{"formula": "indium(II) telluride", "sg": "P63/mmc", "xc": "r2SCAN+D3(BJ)", "lattice parameter along the a axis [angstrom]": 4.314, "c [angstrom]": 17.93, "ρ [g/cc]": 5.573, "average nearest-neighbor distance [angstrom]": 2.814, "mean spacing of neighbouring layers [angstrom]": 8.964, "lab value": "InTe (I4/mcm): density = 6.29 g/cm³ (298 K)"}
{"formula": "(11-20) Co2Pd surface", "sg": "P-3m1", "case": "6.6 Å thick layer", "xc": "PBE", "magnetization M [μ_B/atom]": 1.33}
{"formula": "zinc-blende aluminum monophosphide", "xc": "PBE0@PBE", "calculated band-gap energy [eV]": 2.91, "lab value": "band gap = 2.52 eV (0 K, indirect)"}
{"formula": "Hf2S2SeTe", "sg": "Pm", "xc": "rev-vdW-DF2", "formation energy [eV atom⁻¹]": -1.39}
{"formula": "In4AlGaP3As3", "sg": "Cm", "xc": "PBE", "ρ [g/cc]": 4.656, "average nearest-neighbor distance [angstrom]": 2.505, "lattice parameter along the a axis [angstrom]": 21.78, "cell parameter along the b axis [angstrom]": 4.187, "c [angstrom]": 7.244, "interaxial angle β in the conventional cell [°]": 109.4}
{"formula": "(110) AlFe2Si surface", "sg": "Fm-3m", "case": "3.9 Å thick layer", "xc": "PET-OMat-S (machine-learned potential)", "surface energy γ [J m⁻²]": 1.83}
{"formula": "rhombohedral Bi", "sg": "R-3m", "case": "(11-20) surface, 13.8 Å film", "xc": "PBE", "near-Fermi-level density of states (DOS, window half-width ≈ 0.2 eV) [states/eV per atom]": 0.284}
{"formula": "ordered Ga0.8Al0.2P", "sg": "I-4m2", "xc": "PBE", "calculated band-gap energy [eV]": 1.62}
{"formula": "YInSc2Al2N6", "sg": "C2", "xc": "r2SCAN", "remark": "doubtful", "me* [m0]": 0.52}
{"formula": "(10-10) NiZnSn2 surface", "sg": "P-3m1", "case": "7.2 Å thick layer", "xc": "PBE", "near-Fermi-level density of states (DOS, window half-width ≈ 0.2 eV) [states/eV per atom]": 0.651}
{"formula": "(110) CsKSiF6 surface", "sg": "F-43m", "case": "6.1 Å thick layer", "xc": "LDA", "electron affinity (EA) [eV]": 0.83}
{"formula": "Mo", "sg": "Im-3m", "case": "neutral H interstitial, 32-atom cell", "xc": "PBE", "near-Fermi-level density of states (DOS, window half-width ≈ 0.4 eV) [states/eV per atom]": 0.664}
{"formula": "(010) C54-titanium disilicide surface", "case": "10.2 Å thick layer", "xc": "LDA", "near-Fermi-level density of states (DOS, window half-width ≈ 0.2 eV) [states/eV per atom]": 0.534}
{"formula": "Au2P3", "sg": "C2/m", "case": "neutral V_P (3-fold site), 30-atom supercell", "xc": "LAK", "calculated largest spacing between adjacent energy levels near the Fermi level [eV]": 0.266, "calculated energy gap between occupied and unoccupied states [eV]": 0.000}
{"formula": "ZrPtS2Se2", "case": "Cl substituting for Se (next to 1 Pt and 2 Zr) in a sheet, 8.33% Cl", "xc": "PBEsol", "remark": "doubtful", "workfunction [eV]": 5.82}
{"formula": "(111) fcc metallic silver surface", "case": "9.6 Å thick layer", "xc": "PBE", "workfunction [eV]": 4.48, "lab value": "work function = 4.46 eV ((111) face)"}